orthorhombic PbSbO2Cl (Cmcm), (100)-oriented surface, t_film = 5.7 Å / DFT-PBE / calculated lowest direct bandgap 1.980 eV
rhombohedral Bi2Te3 (bismuth telluride) (R-3m) / DFT-PBEsol / calculated lowest direct bandgap 0.215 eV; vs observed: smallest direct gap 0.18 eV
orthorhombic Ga5As4Sb (Imm2), (100)-oriented surface, t_film = 6.1 Å / PBE0@PBE / calculated lowest direct bandgap 1.544 eV
SnMgO2 (P21/m), (010) surface, 5.3 Å film / DFT-r2SCAN / calculated lowest direct bandgap 1.779 eV
orthorhombic GaAl2PAs2 (Imm2), (010)-oriented surface, t_film = 12.0 Å / HSE06@PBE / calculated lowest direct bandgap 2.319 eV
orthorhombic Cu2WS2Se2 (Fmm2), 2D sheet, layer count 1 / rev-vdW-DF2 / calculated lowest direct bandgap 1.745 eV
orthorhombic AlGa2N3 (Imm2), (100)-oriented surface, t_film = 7.9 Å / PBE+D3(BJ) / calculated lowest direct bandgap 1.934 eV; vs observed: AlGa2N3 (alloy, P63mc): band gap 4.09 eV (film, photoluminescence peak)
alpha-gallium oxide (R-3c) / DFT-PBE / calculated lowest direct bandgap 2.892 eV; vs observed: smallest direct gap 5.3 eV (α (corundum))
zinc-blende SnC (F-43m) / DFT (LDA) / calculated lowest direct bandgap 0.790 eV
Zn2SSe (P3m1) / HSE06@PBE / calculated lowest direct bandgap 2.636 eV
chalcopyrite CuGaSe2 (I-42d), (110) surface, 8.0 Å film / HSEsol / calculated lowest direct bandgap 1.969 eV; vs observed: bulk CuGaSe2 (chalcopyrite, I-42d): band gap 1.72 eV
β-Y2Si2O7 (C2/m) / r2SCAN+rVV10 / calculated lowest direct bandgap 5.371 eV
monoclinic Si4C3Ge (Cm), (010)-oriented surface, t_film = 8.0 Å / DFT-PBEsol / calculated lowest direct bandgap 0.839 eV
ferroelectric lithium niobate (R3c), (11-20)-oriented surface, t_film = 5.2 Å / HSE06@PBE / calculated lowest direct bandgap 5.402 eV; vs observed: bulk LiNbO3 (R3c): smallest direct gap 4.0 eV (single crystal, 298 K, direct transition)
monoclinic MgCdZn4O6 (Cm), (010)-oriented surface, t_film = 10.0 Å / vdW-DF-cx / calculated lowest direct bandgap 1.451 eV
orthorhombic Ta2O5 (tantalum pentoxide) (Pmmn), (100)-oriented surface, t_film = 9.7 Å / HSE06@PBE / calculated lowest direct bandgap 4.298 eV; vs observed: bulk Ta2O5 (Amm2): band gap 4.0 eV (powder, diffuse reflectance)
LiF (Fm-3m), (110) surface, 7.2 Å film / PBE+D3(BJ) / calculated lowest direct bandgap 5.998 eV; vs observed: bulk LiF (Fm-3m): optical gap 12.61 eV (at an unstated temperature)
tetragonal Ag4BrClI2 (I4mm) / DFT (LDA) / calculated lowest direct bandgap 0.795 eV
Si2N2O, (110) film, about 14 Å thick / HSE06@PBE / calculated lowest direct bandgap 5.477 eV
orthorhombic BiNbTe4 (Imma), (110)-oriented surface, t_film = 5.7 Å / DFT-HSE06 / calculated lowest direct bandgap 0.414 eV
roquesite (copper indium sulfide) / DFT-PBEsol (remark: doubtful: the gap is so narrow that the bands may be crossed or inverted) / calculated lowest direct bandgap 0.022 eV; vs observed: band gap 1.54 eV (chalcopyrite)
trigonal Al2InGa3Sb6 (P31m) / DFT-HSE06 / calculated lowest direct bandgap 0.652 eV
orthorhombic BaAg2SnS4 (I222), (001)-oriented surface, t_film = 12.5 Å / DFT-PBE / calculated lowest direct bandgap 0.863 eV
hexagonal MgZnSe2 (P6_3mc), (10-10)-oriented surface, t_film = 3.6 Å / DFT-HSE06 / calculated lowest direct bandgap 3.526 eV